Simulation summary

Task: estimate the HSE result for Ru$_{7}$Pb$_{3}$ (space group C2/m, no. 12).
Answer: calculated band-gap energy 0.0 eV

Q: What does mBJ give for YAlCl$_{6}$ (space group C2, no. 5)?
A: The calculated band-gap energy is 5.7 eV.

Q: What does PBEsol+DMFT give for LaY$_{2}$Co$_{4}$Ga$_{2}$ (space group C2/m, no. 12)?
A: The calculated band-gap energy is 0.0 eV.

Task: estimate the HISS+SOC result for CuIr$_{7}$ (space group Fm$\bar{3}$m, no. 225) (-2% (001) biaxial strain).
Answer: calculated band-gap energy 0.0 eV

Q: What does MS-PBEl give for CaAuBi (space group P6$_{3}$mc, no. 186)?
A: The calculated band-gap energy is 0.0 eV.

Task: estimate the GGA-PBEsol result for Fe$_{3}$Co$_{5}$ (space group Pmm2, no. 25) (using the Ir$_{3}$Co$_{5}$ cell parameters).
Answer: calculated band-gap energy 0.0 eV

Task: estimate the vdW-DF3-opt1 result for ZnCu$_{3}$S$_{4}$ (space group P$\bar{4}$3m, no. 215).
Answer: calculated band-gap energy 0.0 eV

Task: estimate the BEEF-vdW result for La$_{2}$NiCuGe$_{2}$ (space group P$\bar{6}$m2, no. 187) (-1% (0001) biaxial strain).
Answer: calculated band-gap energy 0.0 eV

Q: What does HSE give for Ir2SbAsS2 (space group P21) (+2.25% shear strain between [100] and [010])?
A: The calculated band-gap energy is 2.1 eV.

Task: estimate the HSE result for tetragonal yttrium orthoniobate (space group I4$_{1}$/a, no. 88) ((001) in-plane biaxial strain of +2%, no out-of-plane cell relaxation).
Answer: calculated band-gap energy 5.4 eV
Measurements on unstrained YNbO4 (monoclinic fergusonite, C2/c) find a band gap of 4.55 eV (powder, UV-vis diffuse reflectance).

Q: What does GGA-PBEsol give for MnFe$_{4}$Pt$_{3}$ (space group Pm, no. 6) ((001) in-plane biaxial strain of +2%, no out-of-plane cell relaxation)?
A: The calculated band-gap energy is 0.0 eV.

Task: estimate the DSH result for KBiSn$_{2}$O$_{6}$ (space group R3, no. 146).
Answer: calculated band-gap energy 3.9 eV

Q: What does r²SCAN give for Hf$_{5}$Pd (space group Cmmm, no. 65) (uniaxial strain ∥ [100]: +0.5%)?
A: The calculated band-gap energy is 0.0 eV.

Q: What does GGA-PBEsol give for strontium metaplumbate (SrPbO$_{3}$) (space group R$\bar{3}$c, no. 167)?
A: The calculated band-gap energy is 0.6 eV.
Experiment gives SrPbO3 (Pnma) a band gap of 1.76 eV (optical).

Task: estimate the GGA-PBEsol result for ZrNi$_{4}$Sb (space group F$\bar{4}$3m, no. 216) (+1.2% (001) biaxial strain).
Answer: calculated band-gap energy 0.0 eV

Task: estimate the PBEsol+DMFT result for LiMgFeO$_{3}$ (space group Imm2, no. 44) (uniaxial strain ∥ [001]: +1.5%).
Answer: calculated band-gap energy 3.7 eV

Task: estimate the mBEEF result for MnCu$_{2}$Pt$_{2}$Pd$_{4}$ (space group Imm2, no. 44).
Answer: calculated band-gap energy 0.0 eV

Task: estimate the HSE result for SnPbAs$_{2}$ (space group R3m, no. 160) (using the SnSbAs$_{2}$ cell parameters).
Answer: calculated band-gap energy 0.0 eV

Q: What does r²SCAN give for RuRhP (space group F$\bar{4}$3m, no. 216)?
A: The calculated band-gap energy is 0.0 eV.

Task: estimate the mBJ result for Cd2SSe (space group R-3m) (+3% shear strain between [1-100] and [11-20]).
Answer: calculated band-gap energy 0.9 eV

Q: What does BEEF-vdW give for AuLi$_{4}$ (space group I4/m, no. 87)?
A: The calculated band-gap energy is 0.0 eV.

Q: What does HSE12s give for WC-type ZrSe (space group P$\bar{6}$m2, no. 187)?
A: The calculated band-gap energy is 0.0 eV.

Q: What does HSE give for LiLa2AgO2Se2 (space group P-4m2)?
A: The calculated band-gap energy is 3.0 eV.

Task: estimate the r²SCAN result for HfClI$_{3}$ (space group P6$_{3}$mc, no. 186).
Answer: calculated band-gap energy 3.5 eV